First-principles data

## CaCdS2 in No. 156
r2SCAN results
mean atomic volume: 25 A^3/atom

## Ta6Ni5B4 in No. 71
PBE results
maximum atomic magnetic moment μ_max: 0.24 μ_B
saturation magnetization: 0.03 T
absolute spin polarisation at the Fermi level: 2 %
energy by which FM order is favored over the best competing order: 0.0 meV per magnetic atom

## half-Heusler LiZnN
QSGW with the vertex results
quasiparticle band gap from QSGW including vertex corrections: 2.45 eV
minimum direct band gap from QSGW with vertex corrections: 2.45 eV
expt.: band gap 1.98 eV (photoacoustic spectroscopy), band gap 1.91 eV (at an unstated temperature)

## CsMnCl4 in R-3
PBE+U results
mean atomic volume: 33 A^3/atom

## Ho3NiPt2Ge3 in No. 189
PBE results
formation energy per atom: -1.0 eV/atom

## SrIrP in No. 198
r2SCAN results
calculated E_gap: 0.0 eV

## Au2Sc3F15 in No. 2
r2SCAN+rVV10 results
bulk modulus B_0: 35 GPa

## Th2ZnAl3 in P6/mmm
r2SCAN results
calculated E_gap: 0.0 eV